Simulation summary

rhombohedral Al6As5GaSb2 (space group R3m) by DFT-r2SCAN -> calculated direct band gap 0.521 eV
monoclinic Al2As4BGa (space group Cm), at p = 1 GPa by PBE+D3 (remark: doubtful: the gap is so narrow that the bands may be crossed or inverted) -> calculated direct band gap 0.705 eV
cubic BaO6SrTiZr (space group F-43m) by optB88-vdW -> calculated direct band gap 2.425 eV
In3GaAl2N6 (space group P3m1), +1.2% biaxial strain in the (11-20) plane by HSE06@PBE -> calculated direct band gap 1.486 eV
WMoTe4 (space group P-6m2), at 3 GPa by rev-vdW-DF2 (remark: doubtful) -> calculated direct band gap 0.875 eV
InGaAlP3 (space group P3m1), -2% biaxial strain in the (0001) plane by HSE06@PBE -> calculated direct band gap 2.083 eV
BIBO (bismuth triborate), uniaxial [001] strain of -2.4% by GW (G0W0@PBE) -> calculated direct band gap 6.354 eV
rhombohedral AlGaO3 (space group R3c) by HSE06@PBE -> calculated direct band gap 5.763 eV [measured: AlGaO3 (alloy, R-3c): band gap 6.45 eV (film, XPS energy-loss onset)]
cubic cadmium fluoride by rev-vdW-DF2 -> calculated direct band gap 3.378 eV [measured: smallest direct gap 8.7 eV]
orthorhombic Al3La2LuO9 (space group Cmmm) by HSE06@PBE -> calculated direct band gap 5.360 eV
MoS4W, nanosheet, biaxially strained in plane by +2% by HSE06@PBE -> calculated direct band gap 2.022 eV
trigonal GaInSe2 (space group P3m1), uniaxial [11-20] strain of +1.5% by HSE06@PBE -> calculated direct band gap 0.847 eV
orthorhombic Ag5Cl2PS4 (space group Amm2), (010) plane strained biaxially by +0.8% by HSE06@PBE -> calculated direct band gap 2.820 eV
orthorhombic GaInN3Sc (space group Imm2), (001) plane strained biaxially by -1.2% by DFT-PBEsol -> calculated direct band gap 1.401 eV
orthorhombic O4SnZr (space group Cmmm), (010) plane strained biaxially by -3% by DFT-HSE06 -> calculated direct band gap 4.334 eV
cubic Br4Ca4Ge (space group P-43m) by PBE0 -> calculated direct band gap 1.622 eV